orthorhombic copper diselenide (CuSe₂) (Pnnm, no. 58); DFT-PBE; a-axis length: 5.053 Å; unit-cell edge length b: 6.242 Å; unit-cell parameter c: 3.811 Å; crystallographic density Dx: 6.120 g/cm3; average nearest-neighbor distance ⟨dNN⟩: 2.440 Å; vs experiment: a = 5.025, b = 6.194, c = 3.745 Å (diffraction, on the paper's own axes)
NbMo (Cmmm); DFT-PBEsol; crystallographic density Dx: 9.655 g/cm3; average nearest-neighbor distance ⟨dNN⟩: 2.751 Å; a-axis length: 3.193 Å; unit-cell edge length b: 4.541 Å; unit-cell parameter c: 4.481 Å; average distance from the Nb site to its 8 nearest neighbors: 2.763 Å
orthorhombic NbMoRuCo (Pmmm, no. 47), +0.5% biaxial strain in the (100) plane; DFT-PBEsol; longest center-to-vertex distance in the Co coordination polyhedron: 2.763 Å; out-of-plane strain normal to (100): -0.614 %
hexagonal InNbC₂ (P6₃mc, no. 186), -3% biaxial strain in the (0001) plane; GLLB-SC; hole effective mass (harmonic mean over directions): 1.030 m_0
trigonal B₂NP (P3̄m1, no. 164); r2SCAN+rVV10; volume: 7.7 A^3/atom
gamma-TiCu, at 6 GPa; DFT-PBEsol; mean density of states in a window of roughly ±0.2 eV centred on EF: 0.574 states/eV per atom; average electron speed at the Fermi level: 3.927 10⁵ m/s; melting temperature Tm: 1314 K; vs experiment: TiCu (B11, P4/nmm) at ambient pressure: melting point = 985 °C, or 1258 K (congruent)
monoclinic MgZnCl₄ (C2/m, no. 12); r2SCAN+D4 (remark: doubtful); hole effective mass (harmonic mean over directions): 1.344 m_0
orthorhombic K₂TaNbO₆ (Amm2, no. 38); revTPSS; calculated lowest direct band-gap energy E_dir: 2.364 eV
cubic Co₃NiSi₈ (Pm3̄m, no. 221), +2.4% uniaxial strain along [001]; PET-MAD-S 1.6 (machine-learned potential); volume: 12.6 A^3/atom
trigonal TaZrP₂ (P3m1, no. 156), at 6 GPa; DFT-PBE; a-axis length: 3.519 Å; unit-cell parameter c: 7.645 Å; crystallographic density Dx: 6.767 g/cm3; average nearest-neighbor distance ⟨dNN⟩: 2.415 Å; average distance from the P site to its 4 nearest neighbors: 2.454 Å
monoclinic Ta₃VO₁₀ (Pm, no. 6); GLLB-SC; hole effective mass (harmonic mean over directions): 3.593 m_0
monoclinic YScInN₃ (C2/m, no. 12); DFT-PBE; average electron effective mass: 0.39 m_0